{"formula": "Ni5O8 (nickel oxide)", "sg": "R-3m, no. 166", "xc": "r²SCAN", "net moment [μB per atom]": 0.0}
{"formula": "MgHg2Cd2Te5", "sg": "C2", "xc": "DD-r²SCANH with spin-orbit coupling", "excess of the least direct gap over the band gap by DD-r2SCANH [eV]": 0.00}
{"formula": "3C-SiC", "sg": "F-43m, no. 216", "case": "As_Si", "xc": "a hydrogen-like model (on r²SCAN's band mass)", "remark": "a hydrogen-like estimate", "defect's donor level by HSE06, below the conduction-band bottom [eV]": 0.04, "defect's deepest level by HSE06, from the nearer band edge [eV]": 0.04}
{"formula": "ordered Hf0.25Ti0.75N", "sg": "R-3m, no. 166", "xc": "r²SCAN", "volume [Å³ per atom]": 10}
{"formula": "intermetallic Fe8Zn(110)", "sg": "I4/mmm, no. 139", "xc": "RPBE", "adsorption energy of O by RPBE [eV]": -0.678}
{"formula": "WMo3", "sg": "Fm-3m", "case": "(331) surface", "xc": "LDA", "surface energy [J/m²]": 3.5}
{"formula": "Sb3Te2", "sg": "R-3m, no. 166", "xc": "r²SCAN+rVV10", "surface energy of the lowest termination of the easiest face [J/m²]": 0.29, "work function of the lowest termination of the easiest face [eV]": 4.29}
{"formula": "L12 ScPt3", "sg": "Pm-3m", "xc": "r²SCAN", "energy of formation [eV per atom]": -1.1, "expt.": "formation enthalpy -0.98 eV/atom"}
{"formula": "SrWN3 (strontium tungsten nitride)", "sg": "P21/c, no. 14", "xc": "HSE", "calculated band gap [eV]": 2.2}
{"formula": "Tl2HgSiSe4", "sg": "I-42m, no. 121", "xc": "r²SCAN", "volume [Å³ per atom]": 28}
{"formula": "intermetallic MnCuAl2(100)", "sg": "I4/mmm, no. 139", "xc": "r²SCAN", "work function [eV]": 4.6}
{"formula": "tetragonal zircon BiVO4", "sg": "I41/amd, no. 141", "xc": "HSE", "calculated band gap [eV]": 3.7}
{"formula": "YAsS", "sg": "Pnma, no. 62", "xc": "r²SCAN+rVV10", "density [g/cm³]": 5.26, "energy above competing phases [meV/atom]": -81, "cohesive energy [eV/atom]": 5.33, "states at Fermi level [per eV per atom]": 0.01}
{"formula": "Cs2SnSe3 (cesium tin selenide)", "sg": "C2/m, no. 12", "case": "neutral Va_Sn", "xc": "r²SCAN+rVV10", "change of the net moment by a vacancy [μB]": 0.00}
{"formula": "Ho2PSe(001)", "sg": "Pmmn, no. 59", "xc": "r²SCAN", "work function [eV]": 2.7}
{"formula": "MoRu3", "sg": "P-6m2", "case": "dilute Cd solute", "xc": "r²SCAN", "heat of solution of Cd [eV]": 1.13, "heat of solution of Cd at saturation [eV]": 1.13, "change of volume by one atom of Cd [Å³]": 2.6}
{"formula": "Na4Ge2Te5", "sg": "P-1, no. 2", "xc": "HSE", "calculated band gap [eV]": 1.7}
{"formula": "Hf2InC MAX phase", "sg": "P63/mmc", "case": "(10-10) surface", "xc": "r²SCAN+rVV10", "work function [eV]": 4.0}
{"formula": "LaIr5Si2 (lanthanum iridium silicide)", "sg": "Immm, no. 71", "case": "(112) surface", "xc": "r²SCAN", "work function [eV]": 4.2}
{"formula": "Y4HgSe2", "sg": "Cmcm", "xc": "r²SCAN+rVV10", "shear modulus [GPa]": 32, "Young's modulus [GPa]": 85}
{"formula": "V6Si5 (vanadium silicide)", "sg": "Ibam, no. 72", "case": "(011) surface", "xc": "GGA-PBEsol", "surface energy [J/m²]": 2.5}
{"formula": "TlLa3O6 (thallium lanthanum oxide)", "sg": "Cmc21, no. 36", "xc": "HSE", "calculated band gap [eV]": 3.3}
{"formula": "NbPd15Se32 (niobium palladium selenide)", "sg": "P1, no. 1", "xc": "r²SCAN", "energy of formation [eV per atom]": -0.3}
{"formula": "intermetallic Lu3NiRh2", "sg": "P4/mmm, no. 123", "xc": "r²SCAN", "shear modulus [GPa]": 50, "Young's modulus [GPa]": 132}
{"formula": "RbLaW2O8 (rubidium lanthanum tungsten oxide)", "sg": "C2/m, no. 12", "xc": "HSE", "calculated least direct gap [eV]": 5.29, "density [g/cm³]": 6.77, "energy above competing phases [meV/atom]": -28}
{"formula": "AcMnO3", "sg": "Pm-3m", "xc": "r²SCAN", "largest atomic moment [μB]": 3.39, "magnetisation [T]": 0.75, "size of the spin polarisation at Fermi level [%]": 100, "lead of parallel spins over the best other order [meV per magnetic atom]": 31}
{"formula": "intermetallic Sm2Cu2Tl(201)", "sg": "P4/mbm, no. 127", "xc": "r²SCAN", "remark": "on (201), O next to Sm, H to Cu and Sm", "barrier to splitting adsorbed H2O in r2SCAN [eV]": 0.34, "energy of H2O's fragments side by side in r2SCAN [eV]": -2.43}
{"formula": "LiPrP (lithium praseodymium phosphide)", "sg": "P4/nmm, no. 129", "case": "(001) surface", "xc": "RPBE", "adsorption energy of C by RPBE [eV]": 2.57}
{"formula": "intermetallic MnFeGa", "sg": "P63/mmc, no. 194", "xc": "r²SCAN", "shear modulus [GPa]": 80, "Young's modulus [GPa]": 203}
{"formula": "12R-Cs2NaCrF6", "xc": "r²SCAN+U", "energy of formation [eV per atom]": -3.1}
{"formula": "LiCr(CO3)2", "sg": "R-3, no. 148", "xc": "r²SCAN+U", "energy of formation [eV per atom]": -1.9}
{"formula": "intermetallic TmMn4Al8", "sg": "I4/mmm, no. 139", "xc": "r²SCAN", "density [g/cm³]": 5.05, "energy above competing phases [meV/atom]": -11, "states at Fermi level [per eV per atom]": 0.28}